{"compound": "GaY3Si3", "space_group": "#44", "system": "neutral Ga_{Si} (3-fold site), 35-site supercell", "method": "HSE06", "near-Fermi-level density of states (DOS, window half-width ≈ 0.4 eV) [states/eV per atom]": 0.358}
{"compound": "MnScGe", "space_group": "#129", "method": "r2SCAN", "near-Fermi-level density of states (DOS, window half-width ≈ 0.2 eV) [states/eV per atom]": 0.502, "degree of spin polarisation around EF [%]": 5.00, "max. atomic spin moment ms [μB]": 2.610}
{"compound": "AgVZr", "space_group": "#129", "system": "(101) face, 11.8 Å thick film", "method": "PET-OMat-S (machine-learned potential)", "surface energy γ [J m-2]": 1.50}
{"compound": "rhombohedral Al8Mn5", "system": "Mg_{Al} (next to 9 Al and 3 Mn), 1 out of 16", "method": "PBEsol", "substitution energy E_sub [eV]": 1.36}
{"compound": "Al3Cu2Ni", "space_group": "#123", "system": "(110) face, 10.4 Å thick film", "method": "PET-OMat-S (machine-learned potential)", "surface energy γ [J m-2]": 1.09}
{"compound": "SnCu2S3", "space_group": "#44", "experiment": "SnCu2S3 (Cc): volume = 20.06 Å³/atom (293 K, diffraction)", "method": "r2SCAN", "volume per atom [Å^3/atom]": 20.0}
{"compound": "La4CaTe5", "space_group": "#87", "system": "neutral C_{i}, 30-atom supercell, elemental reference states", "method": "HSE06", "remark": "doubtful: it includes the strain energy of another functional's geometry", "E_form [eV]": 1.18}
{"compound": "PdSrP", "space_group": "#194", "method": "TM", "near-Fermi-level density of states (DOS, window half-width ≈ 0.2 eV) [states/eV per atom]": 0.553}
{"compound": "Ta2WGe3Si3", "space_group": "C2", "system": "(001) surface, 19.8 Å film", "method": "HSE06", "near-Fermi-level density of states (DOS, window half-width ≈ 0.2 eV) [states/eV per atom]": 0.341}
{"compound": "Mo3TiC2N2", "space_group": "#156", "system": "B_{C} (next to 3 Mo and 3 Ti), 1 out of 8", "method": "PET-OMat-S (machine-learned potential)", "substitution energy E_sub [eV]": 0.87}
{"compound": "IrFeO4", "space_group": "#109", "system": "Co_{Fe}, 1 out of 4", "method": "HSE06", "remark": "doubtful: the cell isn't fully relaxed", "substitution energy E_sub [eV]": 0.23}
{"compound": "Pd6CaAs4", "space_group": "#187", "system": "P_{As} (9-fold site), 1 out of 12", "method": "PET-OMAD-S (machine-learned potential)", "substitution energy E_sub [eV]": -0.39}
{"compound": "In4AuPd5", "space_group": "#123", "system": "Cu_{Au}, 1 out of 4", "method": "MACE-MPA-0 (machine-learned potential)", "substitution energy E_sub [eV]": 0.16}
{"compound": "HgMg2S2Te", "space_group": "P3m1", "method": "PET-OMat-S (machine-learned potential)", "volume per atom [Å^3/atom]": 27.4}
{"compound": "NiPd2Pt2Fe4", "space_group": "#12", "method": "PET-OMat-S (machine-learned potential)", "lowest zone-centre optic mode frequency (negative when imaginary) [cm^-1]": 87.58}
{"compound": "CaB2C2", "space_group": "#140", "system": "In_{Ca}, 1 out of 8", "method": "r2SCAN", "computed maximum gap around the Fermi energy [eV]": 0.268, "computed gap between the highest occupied and lowest unoccupied levels [eV]": 0.000}
{"compound": "TaVCuPtPd12", "space_group": "Immm", "method": "PET-OMAD-S (machine-learned potential)", "transverse wave speed cT in a polycrystalline solid [km s⁻¹]": 2.459, "Debye characteristic temperature from elastic data [K]": 337.9}
{"compound": "tetragonal WO3", "space_group": "#130", "system": "Ti_{W}, 1 out of 8", "method": "PBEsol", "lattice parameter a [Å]": 5.360, "lattice parameter c [Å]": 7.763, "mean distance between the dopant and its 6 nearest neighbours [Å]": 1.952, "per-atom volume change ΔV/V0 [%]": -0.001}
{"compound": "Al2ZnSe4", "space_group": "#111", "system": "Ga_{Zn}, 1 out of 8", "experiment": "undoped Al2ZnSe4 (phase not stated): band gap = 3.68 eV (single crystal, 10 K, direct, A exciton series limit, E||c, excitonic reflection spectra)", "method": "HSE06", "computed maximum gap around the Fermi energy [eV]": 2.026, "computed gap between the highest occupied and lowest unoccupied levels [eV]": 0.414, "total spin moment per cell [μB]": 1, "max. atomic spin moment ms [μB]": 0.249}
{"compound": "Au2NaKSe2", "space_group": "#38", "system": "neutral Na_{i}, 24-atom supercell, elemental reference states", "method": "r2SCAN", "E_form [eV]": 0.69}
{"compound": "ordered CdS0.6Te0.4", "space_group": "#160", "system": "(11-20) face, 6.4 Å thick film", "method": "PBEsol", "electron affinity (EA) [eV]": 4.00}
{"compound": "W2Nb4Si3Ge", "space_group": "#38", "method": "PBEsol", "bulk modulus [GPa]": 222}
{"compound": "In2ScLu5O", "space_group": "#107", "method": "MACE-MPA-0 (machine-learned potential)", "bulk modulus [GPa]": 61}
{"compound": "Pd3Cd4", "space_group": "Immm", "method": "PET-OMat-S (machine-learned potential)", "ΔHf [eV per atom]": -0.35}